First-principles data

crystal & space group & system & method & remark & result & observed \\
\hline
TiPt4Pd3Si8 & Pm, No. 6 & neutral missing Si atom (site 2 of 8), 32-atom cell & optPBE-vdW & - & DOS near E_F (about ±0.4 eV) 0.393 states/eV per atom & - \\
NdRh2Ge2 & I4/mmm, No. 139 & - & MACE-MPA-0 (machine-learned potential) & - & volume per atom 18.4 Å³ per atom & volume 17.87 Å³/atom (diffraction) \\
Mg11YCu & C2/m, No. 12 & neutral Cu-on-Mg antisite (next to 1 Cu, 12 Mg and 1 Y), 52-atom cell, from the pure elements & hybrid DFT (HSE06) & doubtful: it includes the strain energy of another functional's geometry & formation enthalpy 0.38 eV & - \\
orthorhombic MnAl6 & - & - & mBEEF & - & DOS near E_F (about ±0.4 eV) 0.281 states/eV per atom & - \\
ordered InAs0.75Sb0.25 & I-42m, No. 121 & Si incorporated on the As sublattice (site 2 of 2), 1 in 12 & MACE-MPA-0 (machine-learned potential) & - & ΔE_sub 1.08 eV & - \\
Mg4Zn3O7 & R3 & - & hybrid DFT (HSE06) & - & computed maximum gap around the Fermi energy 4.390 eV; computed HOMO-LUMO gap 4.390 eV & - \\
Sc2AsTe & P63/mmc & (11-20) surface, 3.9 Å film & DFT (r2SCAN) & - & surface energy 0.80 J m⁻² & - \\
CaScHf2N4 & Imma, No. 74 & neutral Hf-on-Sc antisite, 32-atom cell & r²SCAN+SOC & - & DOS near E_F (about ±0.4 eV) 0.183 states/eV per atom & - \\
ordered In0.6Al0.4P & Cm, No. 8 & neutral missing In atom (site 2 of 3), 30-atom cell & HISS & - & computed maximum gap around the Fermi energy 1.151 eV; computed HOMO-LUMO gap 0.742 eV; total spin magnetic moment of the cell 3 μB; max. atomic spin moment m_s 0.481 μB & In0.6Al0.4P (alloy, P63mc): band gap 2.23 eV (nanostructure, 300 K, photoluminescence) \\
Au5Ag2(001) surface & C2/c, No. 15 & 3.7 Å film & DFT (PBEsol) & - & DOS near E_F (about ±0.2 eV) 0.355 states/eV per atom & - \\
Pt2CuIn & I4/mmm, No. 139 & - & DFT (PBEsol) & - & lowest optical-branch frequency at the BZ center (negative for an imaginary mode) 98.90 1/cm & - \\
Ti5Ru4Cu(110) surface & P4/m, No. 83 & 14.4 Å film & r²SCAN+SOC & doubtful: it includes the strain energy of another functional's geometry & surface energy 2.91 J m⁻² & - \\
Ba5Ge2Bi & Fmmm, No. 69 & Al incorporated on the Ge sublattice, 1 in 8 & hybrid DFT (HSE06) & - & ΔE_sub 1.25 eV & - \\
Sn3Ge3S4Se8 & - & ultrathin sheet & WC & doubtful: it includes the strain energy of another functional's geometry & E_mix (reference: Sn3S2Se4 and Ge3S2Se4 sheets of the same type) 18.65 meV/atom & - \\
Ba2SrIn3Sn3H3 & R3, No. 146 & - & DFT (PBEsol) & - & volume per atom 24.9 Å³ per atom & - \\
ordered HfS1.5Se0.5 & - & ultrathin sheet & hybrid DFT (HSE06) & - & conduction band minimum below the vacuum level 5.00 eV & - \\